compound; symmetry; system; lab value; theory; remark; result
Ca2CdAs2; Cmc21; -; -; r²SCAN; -; "ρ 4.46 g/cm^3; decomposition energy (negative if stable) -54 meV per atom; cohesive energy 3.32 eV atom⁻¹"
orthorhombic Zr3Fe4Si4; Immm; -; -; r²SCAN+rVV10; -; average volume per atom 14.6 Å3/atom
monoclinic Cu2HgGeTe2S2; C2; -; -; HSE; -; theoretical electronic band gap 0.69 eV
triclinic BiAs2S4; P1; -; -; DD-r²SCANH with spin-orbit coupling; -; theoretical electronic band gap 1.47 eV
Zr8C2N3; C2/m; -; -; r²SCAN; -; "shear elastic modulus 96 GPa; elastic modulus (E) 245 GPa"
CdBiSb; P1; neutral Cd vacancy, Cd-rich; -; r²SCAN+rVV10; -; formation energy 0.36 eV
monoclinic Lu2ZrO5; C2/c; (10-1) facet, another cut; -; r²SCAN; may be polar; surface energy per unit area 1.95 J m-2
hexagonal Sr2Cd6Sn3; P-62m; -; -; GGA-PBEsol; -; average volume per atom 26.4 Å3/atom
hexagonal GdHg3; P63/mmc; -; -; r²SCAN; -; "largest site-resolved magnetic moment 7.18 μ_B; net magnetization 0.00 T; modulus of the electron spin polarization P(E_F) 0.00 %; energy change from FM to the most stable non-FM ordering -12 meV per magnetic atom"
cubic MgNi3O4; Pm-3m; -; -; r²SCAN+U; -; "largest site-resolved magnetic moment 1.65 μ_B; net magnetization 0.00 T; energy change from FM to the most stable non-FM ordering -119 meV per magnetic atom"
rhombohedral Dy2SeS; R-3m; -; -; r²SCAN; -; ΔE_f -2.17 eV atom⁻¹
orthorhombic LaInO3; Pnma; -; volume 13.97 Å³/atom (295 K, diffraction); r²SCAN+rVV10; -; average volume per atom 14.0 Å3/atom
monoclinic Cu2InGaTe2Se2; C2; -; -; HSE06 with spin-orbit coupling where it matters, at 300 K; -; HSE06 hole DOS mass 0.36 m_0
monoclinic KNH2; P21/m; -; formation enthalpy -28.3 kcal/mol (298 K); rev-vdW-DF2; -; ΔE_f -0.39 eV atom⁻¹
trigonal Mg3P2; P-3m1; -; Mg3P2 (Ia-3): formation enthalpy -464.42 kJ/mol (298 K); r²SCAN+rVV10; -; ΔE_f -0.78 eV atom⁻¹
Sr7Cu8ZnO16; Cm; -; -; HSE; -; net spin moment 0.00 Bohr magnetons per atom
Mo2AlGe3; P1; (1-22) surface; -; r²SCAN; -; surface energy per unit area 1.69 J m-2
rock salt GaN; Fm-3m; -; "GaN (P63mc): band gap 3.39 eV (300 K); GaN (wurtzite, P63mc): band gap 3.42 eV"; HSE; -; "theoretical smallest direct band-gap energy E_g,dir 4.17 eV; theoretical band gap with SOC 1.91 eV"
rhombohedral MoB3; R-3m; -; -; r²SCAN; -; bulk modulus 280 GPa
tetragonal AgCuHgSnSe4; I-4; -; -; HSE; -; theoretical electronic band gap 0.27 eV
CdBe4Te5; I-4; -; -; r²SCAN+rVV10; -; average volume per atom 24.4 Å3/atom
cubic SrCu3Sn4O12; Im-3; (100) facet; -; r²SCAN; may be polar; surface energy per unit area 1.37 J m-2
monoclinic Te2O5; P21; -; -; r²SCAN+rVV10; -; "shear elastic modulus 46 GPa; elastic modulus (E) 109 GPa"
orthorhombic AgGaTeSe; I212121; -; -; HSE; -; "hole Fermi surface complexity factor (HSE06) 0.9; smallest principal hole effective mass (HSE06) 0.41 m_0; largest principal hole effective mass (HSE06) 0.68 m_0; HSE06 minimum direct VB1–VB2 splitting near the VBM 0.08 eV; assured p-type complexity factor at the HSE06 level 0.9; assured hole density-of-states effective mass (HSE06) 0.44 m_0"
trigonal Ba17Ca9MnO27; P3m1; -; -; PBE0; -; "ρ 5.32 g/cm^3; decomposition energy (negative if stable) 102 meV per atom"
monoclinic Ag2ZnSiTeS3; Cm; (010) facet; -; the study of adsorption in HSE06+D4 (starting from r²SCAN's structures); -; CO adsorption energy (HSE06+D4) -0.52 eV
cubic Cu3WO6; Pa-3; -; -; r²SCAN; -; "shear elastic modulus 58 GPa; elastic modulus (E) 151 GPa"
Tl7AgTi8W8O40F8; Cm; -; -; HSEsol; -; net spin moment 0.00 Bohr magnetons per atom
hexagonal Cs2NaFeF6; R-3m; -; -; r²SCAN+U; -; "ρ 4.43 g/cm^3; decomposition energy (negative if stable) -33 meV per atom"
trigonal CdRe2O8; P-3m1; -; -; G0W0 from r²SCAN (with r²SCAN's spin-orbit coupling added); -; "theoretical direct QP gap (G₀W₀+SOC) 7.08 eV; theoretical E_g,dir − E_g (G0W0+SOC) 0.06 eV"
tetragonal Mg2GeSiN4; I-4; -; -; r²SCAN; -; average volume per atom 11.1 Å3/atom
Cu7RuV8O32; P1; -; -; HSE06+D3; -; ΔE_f -1.45 eV atom⁻¹